Calculated properties

Nb2AsP (Imm2); r2SCAN; 4d orbital population per Nb atom (occupied states): 4.3; occupied Nb 4d band center relative to the Fermi level: -2.70 eV; 4s orbital population per As atom (occupied states): 1.4; occupied As 4s band center relative to the Fermi level: -11.65 eV; 4p orbital population per As atom (occupied states): 3.5; occupied As 4p band center relative to the Fermi level: -3.79 eV
SrAgScSe₃ (No. 11); r2SCAN; hole effective mass along the b axis: 0.28 m0; hole effective mass at 11° from the normal to the bc plane: 1.4 m0; m_h at 11° to [001]: 3.3 m0
Mg₃Co₃Si₈ (No. 216); r2SCAN; g(E_F): 0.40 per eV per atom
Th₃Ge₂ (No. 127); r2SCAN; reflectance at 450 nm: 53 %; reflectance at 550 nm: 60 %; reflectance at 633 nm: 61 %; reflectance at 650 nm: 61 %
NaBi₂SbO₆ (No. 146); HSE06; calculated minimum direct band gap: 4.44 eV; calculated fundamental gap including spin–orbit effects: 3.72 eV; calculated minimum direct band gap with spin-orbit coupling: 3.76 eV
AgCd₂CoF₈ (No. 65); r2SCAN+U; absolute value of the nuclear quadrupole coupling constant of cobalt: 115 MHz; highest NQR transition frequency for Co: 22.3 MHz
CsRb3K4Br8 (R-3m); r2SCAN+rVV10 shifted to the HSE06 gap; direct absorption edge (α = 1 μm⁻¹): 5.57 eV; calculated onset–gap separation (E_onset − E_gap): 0.02 eV; direct absorption edge (α = 10 μm⁻¹): 6.36 eV; absorption coefficient at 589 nm from direct transitions: 0.00 per μm; ideal solar cell efficiency for a 0.5 μm thick absorber with direct absorption only: 0.0 %
UTeO5 (Pbcm); r2SCAN+rVV10; formation energy relative to the convex hull: 0.0 meV per atom; cohesion energy: 5.64 eV per atom; density ρ: 7.61 g cm⁻³; formation energy per atom including spin-orbit coupling: -2.398 eV per atom [lab value: density 6.916 g/cm³ (schmitterite, X-ray density from cell), formation enthalpy -1605 kJ/mol (298.15 K, National Bureau of Standards evaluation of thermochemical measurements)]
Mg₃Ag₄Zn₂ (No. 12); r2SCAN; ε_2 at 3 eV excluding the intraband (Drude) term: 13; ε_2 at 5 eV excluding the intraband (Drude) term: 2.3
NiMn2Fe3(PO4)6 (P1); r2SCAN+U; modulus of rigidity: 46.4 GPa; modulus of elasticity: 123 GPa; Poisson's ratio σ: 0.32; density ρ: 3.52 g cm⁻³; K: 112 GPa; universal anisotropy index A^U: 0.64
MgRh₂Ge₂ (No. 139); r2SCAN; average interband ε₂ between 800 and 2500 nm: 21
La₃PtSn₃ (No. 12); r2SCAN; cell volume per atom: 28.9 A^3/atom
ordered Sr₀.₈Ca₀.₂S (No. 139); r2SCAN+rVV10; electron mass m* in the basal (ab) plane: 0.41 m0; effective electron mass in the c direction: 0.46 m0
SrTiIr₂Al (No. 119); r2SCAN; 3d orbital population per Ti atom (occupied states): 2.8; occupied Ti 3d band center relative to the Fermi level: -2.37 eV; 5d orbital population per Ir atom (occupied states): 8.3; occupied Ir 5d band center relative to the Fermi level: -2.97 eV; 3p orbital population per Al atom (occupied states): 2.2; occupied Al 3p band center relative to the Fermi level: -3.51 eV
CaAuZn₄ (No. 63); r2SCAN; ρλ figure of merit along the worst transport axis: 12.6 ×10⁻¹⁶ Ω m²
Ba2UTiS6 (C2/m); r2SCAN+rVV10; magnetization M: 0.20 Bohr magnetons per atom
Er3Ni19B10 (C2/m); r2SCAN; nearest-neighbour spacing d(B–B): 1.80 Å; nearest-neighbour bond length d(Ni–B): 2.02 Å; nearest-neighbour bond length d(Er–Ni): 2.74 Å; nearest-neighbour bond length d(Er–B): 2.75 Å
Sc₅Al₂Bi₂ (No. 64); r2SCAN; ε_2 at 0.5 eV excluding the intraband (Drude) term: 29; ε_2 at 0.75 eV excluding the intraband (Drude) term: 39; ε_2 at 1 eV excluding the intraband (Drude) term: 38; ε_2 at 1.25 eV excluding the intraband (Drude) term: 27; ε_2 at 1.5 eV excluding the intraband (Drude) term: 19; ε_2 at 2 eV excluding the intraband (Drude) term: 12
C18H16Ge (C2/c); r2SCAN+rVV10; energy offset between the first and second valence bands: 0.00 eV
Sc2Fe3Ga (R-3m); r2SCAN; free-carrier plasma frequency: 2.24 eV; root-mean-square Fermi velocity: 2.12 ×10⁵ m/s; ρ_0 × λ: 21.8 ×10⁻¹⁶ Ω m²; min. plasma freq.: 2.00 eV; max. plasma freq.: 2.66 eV; ρ_0λ along the best axis: 16.9 ×10⁻¹⁶ Ω m²
SrRh₂Sn₄ (No. 62); r2SCAN; ρλ figure of merit along the worst transport axis: 73.7 ×10⁻¹⁶ Ω m²
K₄CrO₄ (No. 2); r2SCAN+U; μ_0M: 0.14 T
Ba₂In₂Sn₅ (No. 123); r2SCAN; 5s orbital population per Sn atom (occupied states): 1.6; occupied Sn 5s band center relative to the Fermi level: -6.76 eV; 5p orbital population per Sn atom (occupied states): 2.7; occupied Sn 5p band center relative to the Fermi level: -2.32 eV
Ba₂NpTiS₆ (No. 225); r2SCAN+rVV10 shifted to the HSE06 gap; absorption coefficient at 589 nm from direct transitions: 17 per μm; ideal solar cell efficiency for a 0.5 μm thick absorber with direct absorption only: 31.2 %